Calculated properties

- delafossite copper indium oxide, +1.6% biaxial strain in the (10-10) plane: DFT-PBE volume 15 Å^3/atom; vs measured: unstrained CuInO2 (R-3m): volume = 13.60 Å³/atom (diffraction)
- copper aluminum ditelluride (R-3m): PET-OMAD-S (machine-learned potential) bulk modulus B 75 GPa
- Mn3TeO6 (R-3): hybrid DFT (HSE06) (remark: not the ground state) calculated E_gap 2.0 eV; vs measured: optical gap = 2.6 eV (from a plot for an indirect gap, at room temperature, by diffuse reflectance, on a powder)
- TaCrC₂ (R-3m), spins alternating (10-11) planes: DFT-PBEsol crystallographic density D_x 10.94 g cm⁻³, ⟨d_NN⟩ 2.115 Å
- cubic boron arsenide (F-43m): PET-OMat-S (machine-learned potential) volume 14 Å^3/atom; vs measured: volume = 13.63 Å³/atom (diffraction)
- Sn5Ge (Cm), +3.6% biaxial strain in the (010) plane: DFT-PBE (remark: doubtful) density of states within about 0.4 eV of the Fermi energy 0.155 states/eV per atom
- Sc2InAlO6 (R3), R3 order with 77% unlike pairs: SCAN (remark: doubtful: it includes the strain energy of another functional's geometry) energy difference ΔE with respect to the R3 arrangement having 54% dissimilar-atom pairs 7.099 meV per atom
- rutile germanium dioxide: hybrid DFT (HSE06) calculated direct band gap 3.533 eV; vs measured: band gap = 4.68 eV (rutile)
- HfSiC2 (R3m), +1.5% uniaxial strain along [1-100], other dimensions held: DFT-PBE ⟨d_NN⟩ 1.981 Å, minimum first-shell distance around Hf 2.114 Å, distance from hafnium to the furthest atom in its first coordination sphere 2.228 Å
- rocksalt rubidium iodide (Fm-3m): DFT-PBEsol calculated direct band gap 3.786 eV; vs measured: band gap = 6.1 eV (rocksalt)
- SnGe (Pmma), +1.6% uniaxial strain along [100], other dimensions held: LAK (remark: doubtful) density of states within about 0.2 eV of the Fermi energy 0.066 states/eV per atom
- AgAu (Pm-3m): DFT-PBE E_f 0.0 eV per atom; vs measured: Ag0.5Au0.5 (alloy, Fm-3m): formation enthalpy = -0.95 kcal/mol, or -0.0412 eV/atom (solid solution)
- AlCo₈Ta₃ (C2/m), at 1.5 GPa: DFT-PBEsol volume 12 Å^3/atom
- TiHfLaNaO₆ (F-43m): MACE-MPA-0 (machine-learned potential) E_f -3.2 eV per atom
- Pb₂GeSe₃ (P-3m1): DFT-PBEsol lowest zone-center optical phonon frequency (negative if imaginary) 15.90 cm^-1
- boron phosphate (P2₁), at 15 GPa: DFT (LDA) calculated direct band gap 7.358 eV